Calculated properties

manganese sulfide MnS in Cmc21, chlorine on the sulfur site (Cl_S), 1 in 16 / optPBE-vdW / theoretical maximum gap around the Fermi energy: 1.075 eV / theoretical highest occupied to lowest unoccupied eigenvalue gap: 0.000 eV
NNbO2Sr in P4mm, yttrium on the strontium site (Y_Sr), 1 in 8 / DFT-PBEsol / theoretical maximum gap around the Fermi energy: 1.280 eV / theoretical highest occupied to lowest unoccupied eigenvalue gap: 0.000 eV; vs observed: undoped NNbO2Sr (alloy, I4/mcm): band gap = 1.9 eV (optical absorption edge)
gallium aluminum arsenide GaAl5As6 in P-4m2 / DFT-PBEsol / theoretical maximum gap around the Fermi energy: 1.323 eV / theoretical highest occupied to lowest unoccupied eigenvalue gap: 1.323 eV
Cu2S4SiZn in Pmn21, lead on the copper site (Pb_Cu), 1 in 8 / r2SCAN+rVV10 / theoretical maximum gap around the Fermi energy: 1.091 eV / theoretical highest occupied to lowest unoccupied eigenvalue gap: 0.000 eV; vs observed: undoped Cu2S4SiZn (orthorhombic, wurtzite-derived, Pmn21): band gap = 3.04 eV